DFT results

HSE03 run on CuAu-ordered CuInS2 (space group P-4m2), -2% uniaxial strain along [100] finished: calculated minimum direct band gap = 0.961 eV [experiment: unstrained CuInS2 (I-42d): band gap 1.5 eV (optical absorption and thermoreflectance)]
PBE run on Ni3Ag3Al2 (space group Pmm2, #25), +2% equibiaxial strain in (001), other strain components zero finished: average distance from each atom to its closest neighbor = 2.664 Å, minimum distance from Ni to its nearest neighbors = 2.570 Å, longest Ni–X distance (X = first-shell neighbor) = 3.039 Å
r2SCAN0 run on Li3ScAs2Mo2O14 (space group P-1, #2), with the lattice vectors of Li3AlAs2Mo2O14 finished: calculated bandgap energy = 5.54 eV
r²SCAN run on body-centered cubic Ta finished: atomic volume = 18.1 Å³/atom [experiment: volume 18.06 Å³/atom (diffraction)]
PET-OMAD-S (machine-learned potential) run on GaAl3 (space group C2/m, #12), (001) biaxial strain, ε = -1.5% finished: atomic volume = 16.2 Å³/atom
MACE-MPA-0 (machine-learned potential) run on alpha-Ta5Si3 (space group I4/mcm, #140), initial space group Fmmm, No. 69 finished: atomic volume = 15.8 Å³/atom [experiment: volume 15.44 Å³/atom (diffraction)]
PET-OMat-S (machine-learned potential) run on GaAlNP (space group Pm, #6), +4.5% shear deformation between [010] and [100] finished: E_strain = 5.220 meV/atom, τ_shear = 2.302 GPa
rigid-ion Morse (force field) run on GeSnO4 (space group P21/c) finished: atomic volume = 10.6 Å³/atom
WC run on RuCo2Ni (space group P-6m2, #187) (remark: doubtful: it includes the strain energy of another functional's geometry) finished: E_form = 0.13 eV/atom
PBEsol+U run on KMgNiO6I (space group P312, #149), (0001) biaxial strain, ε = +3.6% finished: net magnetization = 0.20 Bohr magnetons per atom
LDA (VWN) run on Cs2SiF6 (space group Fm-3m, #225), at 2.5 GPa finished: calculated minimum direct band gap = 7.483 eV
HSE06@PBE run on W2SSe3 (space group P-3m1, #164) finished: calculated minimum direct band gap = 2.031 eV
PBE run on Ti3Se2O4 (space group C2, #5), +3% equibiaxial strain in (001), other strain components zero finished: calculated minimum direct band gap = 1.354 eV
rSCAN run on Pt3ZnO6 (space group Cmmm, #65) finished: average electron effective mass = 1.65 m_e
revPBE run on rock-salt VN (remark: doubtful) finished: D(E) averaged from about 0.2 eV below to about 0.2 eV above E_F = 0.843 states/eV per atom
HSE06 run on TiSiO4 (space group P2), -3.6% uniaxial strain along [010] finished: calculated minimum direct band gap = 5.396 eV
PBEsol run on CuAu-ordered InGaSb2 finished: C44 = 30.09 GPa, isotropic Poisson ratio (VRH) = 0.286, Vickers hardness predicted by an empirical model = 3.506 GPa, polycrystalline longitudinal sound velocity = 3.710 km/s, v_t (polycrystal) = 2.031 km/s, Debye characteristic temperature from elastic data = 213.3 K
optB88-vdW run on GeO (space group P4/nmm, #129) finished: hole conductivity effective mass (directional harmonic mean) = 1.621 m_e
PBE run on Mn3O4 (space group I41/amd), -1.5% uniaxial strain along [001] (remark: not the ground state) finished: calculated bandgap energy = 0.00 eV
r2SCAN+rVV10 run on TiTe2 (space group P63/mmc), on the lattice of MoTe2 finished: D(E) averaged from about 0.2 eV below to about 0.2 eV above E_F = 0.451 states/eV per atom
PBEsol run on θ-Al2O3 (space group C2/m), -1.2% uniaxial strain along [001] finished: longest Al–X distance (X = first-shell neighbor) = 1.996 Å, mean transverse strain ε_trans = 0.377 %
PBE run on HfSiO4 (space group Cmmm, #65), at 6 GPa finished: average electron effective mass = 0.53 m_e
HSEsol run on Ru2GeSi (space group P21, #4), uniaxial [100] strain of +3% (remark: doubtful: the step to a band edge, which was taken from another method's bands, may not hold here) finished: calculated bandgap energy = 0.41 eV [experiment: unstrained RuSi0.5Ge0.5 (alloy, P213): band gap 0.2 eV (electrical transport)]
PBE run on inverse perovskite Sc3InN finished: lowest ω_opt(Γ) (< 0 if imaginary) = 147.3 1/cm